Calculated properties

## Hf15VO32 (space group Cm)
r²SCAN results
remark: the magnetic order is undecided
largest local moment: 0.80 μ_B
saturation magnetization: 0.02 T
min(E_non-FM) − E_FM: 0.0 meV per magnetic atom

## Ti8C4N (space group R-3m)
r²SCAN results
modulus of elasticity in shear: 120 GPa
Young's modulus: 295 GPa

## SmTaO4 (space group C2/c)
HSE06 results
volume per atom: 12.8 Å^3/atom

## hexagonal WC
r2SCAN+rVV10 results
B_0: 410 GPa
observed: bulk modulus 384 GPa (WC type)

## CeCoAl4 (space group Pmma)
r²SCAN results
volume per atom: 17.5 Å^3/atom

## Sr3BiP (space group P21/c)
r2SCAN+rVV10 results
magnetization M: 0.00 μ_B/atom

## quadruple perovskite CaCu3Ru4O12
PBEsol results
crystallographic density D_x: 6.89 g/cm3
formation energy ΔE_cp relative to the most competing phases: 25 meV per atom
total DOS at the Fermi energy: 0.76 per eV per atom

## ScIrGe (space group Pnma)
r2SCAN+rVV10 results
crystallographic density D_x: 10.37 g/cm3
formation energy ΔE_cp relative to the most competing phases: -66 meV per atom
E_coh per atom: 6.31 eV per atom
total DOS at the Fermi energy: 0.24 per eV per atom

## FeB2 (space group Pmmn)
HSE06 results
computed bandgap energy: 0.00 eV

## TaMo3B2C2 (space group Amm2)
r²SCAN results
magnetization M: 0.00 μ_B/atom

## Cu2ZnSiTeS3 (space group Cm), (001) face
r2SCAN+rVV10 results
remark: may be polar
γ_surf: 1.10 J m⁻²

## CaPb16Zn3Ti4Nb8O48 (space group Cm), (01-1) surface
r²SCAN results
γ_surf: 0.89 J m⁻²

## Ca2PbO4 (space group Pbam)
an optimally tuned hybrid with spin-orbit coupling results
computed bandgap energy: 3.23 eV
observed: band gap 2.94 eV (orthorhombic, powder)

## In8SbAs7 (space group F-43m), As self-interstitial
r2SCAN+rVV10, against HSE06's band edges results
depth ΔE of the deepest defect level from the closer of E_c and E_v: 0.02 eV

## Ba4LaO5 (space group R-3m), face: (1 0 10)
r²SCAN results
area-weighted mean surface energy from the Wulff construction: 0.42 J m⁻²
flatness of the minimum-surface-energy crystal shape: 1
elongation of the equilibrium morphology: 1.04
formation energy of a 5 nm nanoparticle: -2.751 eV per atom

## Th2Mg3Cd (space group P63/mmc), (10-10) face
r2SCAN+rVV10 results
WF: 3.43 eV

## Ag2(ClO4)(SCN) (space group C2/c)
HSE06 results
computed bandgap energy: 4.04 eV

## La5B2N6 (space group C2/m)
r²SCAN results
B_0: 135 GPa

## Ba3SrSb2O9 (space group P63/m)
r²SCAN results
computed smallest valence-to-conduction band separation at the same k-point: 4.29 eV

## FeAsTe (space group P21/c)
HSE06 results
computed smallest valence-to-conduction band separation at the same k-point: 1.62 eV
computed band gap including spin-orbit coupling: 1.51 eV

## BaBi2O6 (space group P-31m)
r2SCAN+rVV10 results
crystallographic density D_x: 6.98 g/cm3
formation energy ΔE_cp relative to the most competing phases: 8 meV per atom
E_coh per atom: 4.26 eV per atom

## Cd2SiS4 (space group I-42m)
HSE06 results
computed smallest valence-to-conduction band separation at the same k-point: 3.63 eV
computed band gap including spin-orbit coupling: 3.17 eV
crystallographic density D_x: 3.62 g/cm3
formation energy ΔE_cp relative to the most competing phases: -2 meV per atom

## Ba3Al2Sn2 (space group Immm)
PBEsol results
B_0: 34 GPa

## NaLaTi2O6 (space group Pmn21)
HSE06 results
computed smallest valence-to-conduction band separation at the same k-point: 3.78 eV
computed band gap including spin-orbit coupling: 3.72 eV
crystallographic density D_x: 5.13 g/cm3
formation energy ΔE_cp relative to the most competing phases: 25 meV per atom